Calculated properties

Nb3V2O8 in P-1 / r2SCAN (remark: the magnetic order is undecided) / maximum atomic magnetic moment μ_max 1.84 μ_B / volume magnetization μ_0M 0.08 T / energy gain of the FM state over the most stable alternative spin configuration -133 meV per magnetic atom
orthorhombic Y2FeS5 in Pnnm / r2SCAN+rVV10 / maximum atomic magnetic moment μ_max 3.50 μ_B / volume magnetization μ_0M 0.00 T / energy gain of the FM state over the most stable alternative spin configuration -168 meV per magnetic atom
tetragonal Ni3Pd5Cu4 in P4/mmm / r2SCAN (remark: the magnetic order is undecided) / maximum atomic magnetic moment μ_max 0.90 μ_B / volume magnetization μ_0M 0.21 T / magnitude of the spin polarisation of the Fermi-level density of states 53 % / energy gain of the FM state over the most stable alternative spin configuration 1 meV per magnetic atom
monoclinic V3O4F in Cc / r2SCAN+U / maximum atomic magnetic moment μ_max 1.48 μ_B / volume magnetization μ_0M 0.00 T / energy gain of the FM state over the most stable alternative spin configuration -18.3 meV per magnetic atom
monoclinic GaRuNbO6 in P2/c / r2SCAN / maximum atomic magnetic moment μ_max 1.01 μ_B / volume magnetization μ_0M 0.00 T / magnitude of the spin polarisation of the Fermi-level density of states 0.00 %
Sr2MgIn2N4 in C2/m / r2SCAN / maximum atomic magnetic moment μ_max 0.30 μ_B / volume magnetization μ_0M 0.00 T / magnitude of the spin polarisation of the Fermi-level density of states 0.00 % / energy gain of the FM state over the most stable alternative spin configuration -32 meV per magnetic atom
MnFeGe2 in Cmmm / r2SCAN / maximum atomic magnetic moment μ_max 2.47 μ_B / volume magnetization μ_0M 0.00 T / magnitude of the spin polarisation of the Fermi-level density of states 5 % / energy gain of the FM state over the most stable alternative spin configuration -28 meV per magnetic atom
NiW2O7 in P21 / r2SCAN+U+rVV10 (remark: the magnetic order is undecided) / maximum atomic magnetic moment μ_max 1.67 μ_B / volume magnetization μ_0M 0.21 T / energy gain of the FM state over the most stable alternative spin configuration 0.0 meV per magnetic atom
hexagonal TlFeO2 in P-62c / r2SCAN / maximum atomic magnetic moment μ_max 3.52 μ_B / volume magnetization μ_0M 0.00 T / energy gain of the FM state over the most stable alternative spin configuration -414 meV per magnetic atom
orthorhombic NiGaSbS4 in Pnma / r2SCAN+rVV10 / maximum atomic magnetic moment μ_max 1.43 μ_B / volume magnetization μ_0M 0.00 T / energy gain of the FM state over the most stable alternative spin configuration -9 meV per magnetic atom
triclinic BaSc2Sn3 in P-1 / r2SCAN (remark: the magnetic order is undecided) / maximum atomic magnetic moment μ_max 0.11 μ_B / volume magnetization μ_0M 0.01 T / magnitude of the spin polarisation of the Fermi-level density of states 55 % / energy gain of the FM state over the most stable alternative spin configuration 4 meV per magnetic atom
orthorhombic CaCuO2 in Cmmm / HSE06 / maximum atomic magnetic moment μ_max 0.66 μ_B / volume magnetization μ_0M 0.00 T / energy gain of the FM state over the most stable alternative spin configuration -89 meV per magnetic atom [expt.: CaCuO2 (P4/mmm): ordered moment 0.51 μB (for Cu)]
monoclinic Co3In2P4 in P21/m / r2SCAN+rVV10 (remark: the magnetic order is undecided) / maximum atomic magnetic moment μ_max 0.59 μ_B / volume magnetization μ_0M 0.10 T / magnitude of the spin polarisation of the Fermi-level density of states 16 % / energy gain of the FM state over the most stable alternative spin configuration 0.0 meV per magnetic atom
monoclinic BaBiCuF7 in Pc / r2SCAN (remark: the magnetic order is undecided) / maximum atomic magnetic moment μ_max 0.78 μ_B / volume magnetization μ_0M 0.00 T / energy gain of the FM state over the most stable alternative spin configuration 0.0 meV per magnetic atom
tetragonal HfMoCo4Zn2 in P4/mmm / r2SCAN / maximum atomic magnetic moment μ_max 1.39 μ_B / volume magnetization μ_0M 0.00 T / magnitude of the spin polarisation of the Fermi-level density of states 0.00 % / energy gain of the FM state over the most stable alternative spin configuration -90 meV per magnetic atom
VMoF8 in P21 / r2SCAN+U+rVV10 (remark: the magnetic order is undecided) / maximum atomic magnetic moment μ_max 1.52 μ_B / volume magnetization μ_0M 0.25 T / energy gain of the FM state over the most stable alternative spin configuration 0.0 meV per magnetic atom
TmCrGe in P-6 / r2SCAN (remark: 4f moments left out; the magnetic order is undecided) / maximum atomic magnetic moment μ_max 3.54 μ_B / volume magnetization μ_0M 0.00 T / magnitude of the spin polarisation of the Fermi-level density of states 0.00 % / energy gain of the FM state over the most stable alternative spin configuration -304 meV per magnetic atom
La5CeTh9 in P3m1 / r2SCAN+rVV10 / maximum atomic magnetic moment μ_max 0.75 μ_B / volume magnetization μ_0M 0.00 T / magnitude of the spin polarisation of the Fermi-level density of states 0.00 % / energy gain of the FM state over the most stable alternative spin configuration -25 meV per magnetic atom
hexagonal CuFeSc2O5 in P63/mmc / r2SCAN+U / maximum atomic magnetic moment μ_max 3.79 μ_B / volume magnetization μ_0M 0.00 T / energy gain of the FM state over the most stable alternative spin configuration -236 meV per magnetic atom
LiCa6Ni3O12 in C2 / r2SCAN / maximum atomic magnetic moment μ_max 0.84 μ_B / volume magnetization μ_0M 0.05 T
tetragonal CoGa2 in P4/mmm / r2SCAN (remark: the magnetic order is undecided) / maximum atomic magnetic moment μ_max 0.13 μ_B / volume magnetization μ_0M 0.04 T / magnitude of the spin polarisation of the Fermi-level density of states 5 % / energy gain of the FM state over the most stable alternative spin configuration 1 meV per magnetic atom
Sr2MnWO6 in P21/c / r2SCAN+U / maximum atomic magnetic moment μ_max 4.20 μ_B / volume magnetization μ_0M 0.00 T / energy gain of the FM state over the most stable alternative spin configuration -9 meV per magnetic atom [expt.: ordered moment 4.54 μB (for Mn, 2.4 K, neutron powder diffraction)]
orthorhombic NiPd5In2 in Cmmm / r2SCAN / maximum atomic magnetic moment μ_max 0.72 μ_B / volume magnetization μ_0M 0.00 T / magnitude of the spin polarisation of the Fermi-level density of states 0.00 % / energy gain of the FM state over the most stable alternative spin configuration -10.1 meV per magnetic atom
tetragonal Sr5O3 in P4/nmm / r2SCAN / maximum atomic magnetic moment μ_max 0.16 μ_B / volume magnetization μ_0M 0.01 T / magnitude of the spin polarisation of the Fermi-level density of states 5 % / energy gain of the FM state over the most stable alternative spin configuration 14 meV per magnetic atom